{"formula": "C15 NbCr2", "sg": "Fd-3m", "observed": "Poisson's ratio = 0.34 (experiment quoted from Chu et al. 1995), Debye temperature = 454 K", "xc": "r2SCAN meta-GGA", "Poisson's ratio (Hill average)": 0.391, "longitudinal speed of sound in a polycrystal [km/s]": 6.380, "transverse speed of sound in a polycrystal [km/s]": 2.703, "elastic Debye temperature [K]": 380.5}
{"formula": "ZrNbAl4", "sg": "P6/mmm", "xc": "vdW-DF-cx", "remark": "doubtful: the cell and its end members may not have kept one structure", "energy of mixing from NbAl2 and ZrAl2 in the P6/mmm structure [meV/atom]": 36.81}
{"formula": "SrMg2S3", "sg": "P-3m1", "xc": "DFT (PBEsol)", "elastic constant C13 [GPa]": 41.51, "elastic constant C33 [GPa]": 127.0, "elastic constant C44 [GPa]": 45.87, "Poisson's ratio (Hill average)": 0.248, "longitudinal speed of sound in a polycrystal [km/s]": 6.213, "transverse speed of sound in a polycrystal [km/s]": 3.598}
{"formula": "GaAl3N3As", "sg": "Pm", "case": "+0.8% strain applied along the [100] axis", "xc": "MS-PBEl", "volume [Å³/atom]": 13}
{"formula": "N", "sg": "P-1", "case": "under 2 GPa", "xc": "DFT-LDA", "lowest optical phonon at the zone centre (negative if imaginary) [cm⁻¹]": 115.8}
{"formula": "Zr2Hf3Ir", "sg": "R-3m", "xc": "HSEsol", "calculated band gap [eV]": 0.0}
{"formula": "KTlI2", "sg": "R3m", "case": "ε = +4.5% along [11-20], all other strain components zero", "xc": "DD-RSH-CAM", "calculated smallest direct gap [eV]": 4.597}
{"formula": "MgMo2Pt3", "sg": "P4/mmm", "xc": "r2SCAN meta-GGA", "density [g/cm³]": 14.55, "mean distance to the nearest neighbour [Å]": 2.753, "lattice constant a [Å]": 2.762, "lattice constant c [Å]": 11.99, "mean distance from the Pt site to its 12 nearest neighbours [Å]": 2.784}
{"formula": "Ti2CuGe", "sg": "P4/mmm", "xc": "DFT (PBEsol)", "lowest optical phonon at the zone centre (negative if imaginary) [cm⁻¹]": 121.0}
{"formula": "ordered PbS0.25Te0.75", "sg": "C2/m", "case": "ε = +1.5% along [010], all other strain components zero", "xc": "r2SCAN meta-GGA", "remark": "without LO-TO splitting", "highest zone-center phonon [cm-1]": 148}
{"formula": "Cs3RbAu2HCl", "sg": "Pm", "xc": "HISS", "bulk modulus [GPa]": 10}
{"formula": "MgYScCo2", "sg": "I-4m2", "xc": "r2SCAN meta-GGA", "density [g/cm³]": 4.980, "mean distance to the nearest neighbour [Å]": 2.534, "lattice constant a [Å]": 4.086, "lattice constant c [Å]": 11.03, "mean distance from the Co site to its 5 nearest neighbours [Å]": 2.547}
{"formula": "Sc2HfVO", "sg": "P4/mmm", "xc": "r2SCAN meta-GGA", "remark": "not the ground state", "volume [Å³/atom]": 17}
{"formula": "SrSn2Te3", "sg": "P-3m1", "xc": "DFT (PBEsol)", "bulk modulus [GPa]": 43}
{"formula": "BeZnSeTe", "sg": "R3m", "case": "+3% strain applied along the [1-100] axis", "xc": "DFT (PBEsol)", "energy relative to the unstrained cell [meV/atom]": 5.235, "uniaxial stress, positive in tension [GPa]": 2.681}
{"formula": "LaNi3Cu2", "sg": "P6/mmm", "xc": "DFT (PBEsol)", "remark": "without LO-TO splitting", "highest zone-center phonon [cm-1]": 301}
{"formula": "Ga3BP4", "sg": "Pmm2", "xc": "DFT (PBEsol)", "hole mass (harmonic mean over directions) [m_e]": 0.234, "shear modulus (Hill average) [GPa]": 64.96, "Young's modulus (Hill average) [GPa]": 159.5, "Poisson's ratio (Hill average)": 0.228, "Vickers hardness (empirical estimate) [GPa]": 9.809}
{"formula": "CsRbAu2F8", "sg": "Imm2", "xc": "r2SCAN meta-GGA", "volume [Å³/atom]": 18}
{"formula": "BaSrCdMoO6", "sg": "F-43m", "case": "constrained to the BaSrZnMoO6 lattice", "xc": "r2SCAN meta-GGA", "mean distance to the nearest neighbour [Å]": 2.094, "mean distance from the Cd site to its 6 nearest neighbours [Å]": 2.137}
{"formula": "Na2BaSnCl6", "sg": "R3", "xc": "PET-OMAD-S (machine-learned potential)", "lowest optical phonon at the zone centre (negative if imaginary) [cm⁻¹]": 57.87}
{"formula": "SrHgO2", "sg": "P6_3/mmc", "case": "constrained to the CaHgO2 lattice", "xc": "DFT (PBEsol)", "remark": "without LO-TO splitting", "highest zone-center phonon [cm-1]": 807}
{"formula": "AuAg4Sn", "sg": "C2/m", "xc": "AM05", "density of states within about 0.2 eV of the Fermi level [states/eV per atom]": 0.266}
{"formula": "NbAgAu", "sg": "P6_3/mmc", "xc": "DFT (PBEsol)", "bulk modulus [GPa]": 184}
{"formula": "ordered Zn0.25Hg0.75Se", "sg": "Amm2", "xc": "DFT-LDA", "volume [Å³/atom]": 26}